the magnesium zinc oxide MgZn2O3 (space group Immm) was studied in PBEsol+D3 (remark: doubtful: it relaxed to a cell whose proportions differ from the given one's by over 8%), where its average volume per atom equals 10 Å^3/atom.
Within DFT-r2SCAN, TaNbCu3Ag3 intermetallic (space group P4mm) is found to have a density of states within about 0.2 eV of the Fermi energy of 0.354 states/eV per atom.
Within DFT-r2SCAN, Al3BN2P2 (space group P-4m2) (remark: doubtful) is found to have a direction-averaged hole mass mh (harmonic mean) of 0.436 m0.
Cd2Hg2S3Se (space group C2) was studied in DFT-r2SCAN, where its heat of formation equals -0.5 eV/atom.
Within DFT-r2SCAN, LaYO3 (space group P-3m1) (at 2.5 GPa) is found to have a ΔV/V of -1.846 %.
Within mTASK, MgCd3Hg2Te6 (space group P3m1) (+1.2% uniaxial strain along [1-100]) is found to have a computed band-gap energy of 0.8 eV.
Within vdW-DF2, Li6SbO5I (space group F-43m) (on the lattice of Li6PO5I) is found to have a computed minimum direct energy gap of 2.084 eV.
PtS2 (space group Fd-3m) was studied in DFT-PBEsol, where its average volume per atom equals 21 Å^3/atom. Experimentally, PtS2 (P-3m1) has a volume of 18.26 Å³/atom (diffraction).
TiZr5 intermetallic (space group C2/m) was studied in DFT-r2SCAN, where its average volume per atom equals 22 Å^3/atom.
Fe2H2OS2Sr2 (space group I4/mmm) (lattice parameters set to Sr2Fe2OS2F2 values) was studied in r²SCAN+rVV10, where its computed band-gap energy equals 0.0 eV.
Within BEEF-vdW, MoRuNi2 intermetallic (space group I-4m2) is found to have a density of states within about 0.2 eV of the Fermi energy of 1.040 states/eV per atom and an avg. Fermi velocity vF of 2.614 10⁵ m/s.
BIn2P3 (space group Imm2) was studied in DFT-PBEsol, where its lowest zone-center optical phonon frequency (negative if imaginary) equals 59.67 1/cm.